First-principles data

| Formula | Space group | Case | expt. | Functional | Remark | Result |
|---|---|---|---|---|---|---|
| TaNbSi3C5 | P3m1, no. 156 | under 4.5 GPa | - | HISS+SOC | - | volume per atom 11.5 Å³ per atom |
| ordered Hg0.25Zn0.75Se0.25Te0.5S0.25 | Pm, no. 6 | - | - | Stillinger-Weber (force field) | - | volume per atom 25.9 Å³ per atom |
| InAlP2 | P-4m2 | at 2 GPa | - | GFN1-xTB (tight binding) | - | lowest optical phonon frequency at Γ (imaginary shown as negative) 48.81 cm⁻¹ |
| HfTi2C3 | P3m1, no. 156 | - | - | MACE-MPA-0 (machine-learned potential) | - | bulk elastic modulus 167 GPa |
| MnIrCo4 | F-43m, no. 216 | - | - | DFT (PBEsol) | - | net magnetic moment μ 1.84 μB per atom |
| ZrNbAl6 | C2/m, no. 12 | - | - | PBEsol+SOC | - | calculated electronic band gap 0.00 eV |
| AlSiO3 | P-31m, no. 162 | - | - | r2SCAN meta-GGA | - | mh* (harmonic average over directions) 0.852 m0 |
| SrPd2SiP | I4mm, no. 107 | at the lattice parameters of SrPd2GeP | - | DFT (PBEsol) | - | lowest optical phonon frequency at Γ (imaginary shown as negative) 86.35 cm⁻¹ |
| BaCdCu2Zn | I-4m2 | - | - | r2SCAN meta-GGA | - | D_calc 6.770 g/cm³; average nearest-neighbor distance ⟨dNN⟩ 2.760 Å; lattice constant a 4.440 Å; lattice constant c 11.01 Å; mean distance d_avg of the 5 nearest atoms from the Cu site 2.643 Å |
| CsRbLiGaH6 | P3m1, no. 156 | - | - | HSE06 hybrid DFT | - | calculated minimum vertical band gap 2.525 eV |
| CaMnF6 | R-3m, no. 166 | at the lattice parameters of SrMnF6 | - | vdW-DF-C09 | - | net magnetic moment μ 0.38 μB per atom |
| VZrCrRu | P4mm, no. 99 | at the lattice parameters of TaZrCrRu | - | DFT (PBEsol) | - | density of states within about 0.2 eV of the Fermi energy 0.795 states/eV per atom; average band velocity magnitude at EF 3.393 10⁵ m/s; near-EF spin polarization -20.55 %; largest atomic spin magnetic moment 0.830 μ_B |
| AlB2-type tantalum diboride | P6/mmm, no. 191 | - | formation enthalpy = -188.7 kJ/mol, or -0.6519 eV/atom (298 K, fluorine bomb calorimetry) | r2SCAN meta-GGA | - | enthalpy of formation -0.68 eV atom⁻¹ |
| ZrNbN2 | P-6 | - | - | WC | doubtful: it includes the strain energy of another functional's geometry | enthalpy of formation -1.70 eV atom⁻¹ |
| silicon dioxide | P6_322, no. 182 | +2.4% [0001] uniaxial strain | unstrained SiO2 (P42/mnm): highest zone-centre phonon = 966.2 cm⁻¹ (Raman) | non-SCC DFTB (tight binding) | without LO-TO splitting | highest phonon wavenumber at q = 0 (without LO–TO splitting) 1195 cm⁻¹ |
| TaNiAs | P63/mmc | - | - | r2SCAN meta-GGA | - | bulk elastic modulus 207 GPa |
| LaSc2Al3 | P4/mmm, no. 123 | - | - | DFT (PBEsol) | - | c33 98.90 GPa; c44 72.55 GPa; Drude plasma energy ħω_p averaged over directions 3.192 eV; ħω_p,ab 3.584 eV; bare c-axis plasma frequency ωp,c 2.211 eV; product of resistivity and electron mean free path, averaged over directions 19.32 10⁻¹⁶ Ω m² |
| Cd2MgZn3S6 | P1, no. 1 | - | - | DFT-LDA | doubtful: it includes the strain energy of another functional's geometry | enthalpy of formation -0.90 eV atom⁻¹ |
| ordered Sn0.2Ge0.8S0.2Se0.8 | R3m, no. 160 | under uniaxial strain of -3% in the [0001] direction, other dimensions fixed | - | DFT (PBEsol) | doubtful: it relaxed to a cell whose proportions differ from the given one's by over 8% | lowest optical phonon frequency at Γ (imaginary shown as negative) 38.70 cm⁻¹ |
| Hf2PtSe6 | R-3, no. 148 | - | - | DFT-LDA | - | volume per atom 22.5 Å³ per atom |
| CsCl-type PdAl | - | strained +3.38% in shear between [110] and [001] | - | HSEsol | - | lowest optical phonon frequency at Γ (imaginary shown as negative) 216.7 cm⁻¹ |
| MgTaPt2 | P4/mmm, no. 123 | - | - | SCAN+rVV10 | - | enthalpy of formation -0.95 eV atom⁻¹ |
| Ga3BP3Sb | Amm2, no. 38 | - | - | r2SCAN meta-GGA | - | enthalpy of formation -0.28 eV atom⁻¹ |
| Hf2Cr3Pt | R-3m, no. 166 | - | - | HSE06 hybrid DFT | - | volume per atom 15.1 Å³ per atom |
| Fe5Ni | P4/mmm, no. 123 | -3% [001] uniaxial strain | - | HSE06 hybrid DFT | not the ground state | density of states within about 0.2 eV of the Fermi energy 0.371 states/eV per atom; near-EF spin polarization -41.82 %; largest atomic spin magnetic moment 3.277 μ_B; strain energy 0.795 meV/atom; uniaxial stress (+ tensile, − compressive) -0.568 GPa |
| BiTeS | P1 | - | - | r2SCAN meta-GGA | - | volume per atom 33.4 Å³ per atom |
| Hf2MoSiC4 | P3m1, no. 156 | +2.25% [1-100] uniaxial strain | - | PBEsol+DMFT | - | largest long-lived d-shell local moment in the paramagnetic state 0.207 μ_B; maximum equal-time d-shell moment 1.735 μ_B; quasiparticle mass enhancement 1.151 |
| Ti2MoAl3 | P2/m, no. 10 | - | - | PET-OMAD-S (machine-learned potential) | - | volume per atom 15.4 Å³ per atom |
| Ba3La4O9 | R3, no. 146 | - | - | DFT (PBEsol) | - | GH 31.07 GPa; Young's modulus E in the Hill approximation 84.13 GPa; c11 148.0 GPa; c12 83.90 GPa; c13 61.31 GPa; c33 154.7 GPa |
| AgAuSn8 | C222, no. 21 | -1% isotropic strain within the (100) plane | - | r²SCAN+SOC | - | density of states within about 0.2 eV of the Fermi energy 0.439 states/eV per atom; direction-averaged in-plane stress σip (positive for tension) -0.783 GPa |
| ordered In0.5Al0.5As0.5Sb0.5 | P222_1, no. 17 | - | - | HSE06 hybrid DFT | - | calculated minimum vertical band gap 0.738 eV |
| Nb3Co4Zn | R-3m, no. 166 | at the lattice parameters of Cr3Co4Zn | - | r²SCAN+rVV10 | - | density of states within about 0.2 eV of the Fermi energy 0.922 states/eV per atom |